Simulation summary

TaVGe<sub>4</sub> (C2/m, monoclinic)
functional: GGA-PBEsol
volume: 15.1 Å³/atom

rock-salt HfN (Fm-3m, cubic), under uniaxial strain of +1.6% in the [111] direction
functional: CHGNet 0.3.0 (machine-learned potential)
volume: 11.7 Å³/atom
measured: unstrained HfN (Fm-3m): volume 11.53 Å³/atom (diffraction)

VMoC (I-42d, tetragonal)
functional: r²SCAN
volume: 11.9 Å³/atom

TiCaF<sub>6</sub> (Fm-3m, cubic)
functional: LDA
volume: 16.7 Å³/atom
measured: TiCaF6 (R-3m): volume 16.99 Å³/atom (diffraction)

AuPd<sub>4</sub>Fe (Pmmm, orthorhombic)
functional: r²SCAN
volume: 15.0 Å³/atom

Si3C (P-3m1)
functional: GFN1-xTB (tight binding)
volume: 16.3 Å³/atom

Pt<sub>9</sub>Mn<sub>2</sub>Hf (P-3m1, trigonal)
functional: PET-OMat-S (machine-learned potential)
volume: 15.6 Å³/atom

In2Ga3Sb2As3 (Imm2)
functional: GGA-PBEsol
volume: 27.2 Å³/atom

TlLa<sub>2</sub>Te (Cmcm, orthorhombic)
functional: PET-MAD-S 1.6 (machine-learned potential)
volume: 33.3 Å³/atom

Mn<sub>4</sub>BC (I422, tetragonal)
functional: MS-B86bl
volume: 8.4 Å³/atom

SiCl<sub>3</sub>Br (Pmn2<sub>1</sub>, orthorhombic)
functional: HSE06+D3(BJ)
volume: 29.7 Å³/atom

stannite SnZnAg<sub>2</sub>S<sub>4</sub>
functional: PET-OMAD-S (machine-learned potential)
volume: 22.3 Å³/atom

TlRb<sub>2</sub>AsO<sub>4</sub> (Imm2, orthorhombic)
functional: r²SCAN
volume: 20.3 Å³/atom

FeCaSrBaO<sub>5</sub> (Imm2, orthorhombic)
functional: r²SCAN
remark: doubtful
volume: 14.1 Å³/atom

InAl2P2Sb (I-4m2), at 8 GPa
functional: BEEF-vdW
volume: 23.2 Å³/atom

PoGa<sub>2</sub>S<sub>4</sub> (I4/m, tetragonal), (001) biaxial strain, ε = +3.6%
functional: vdW-DF-cx
volume: 24.4 Å³/atom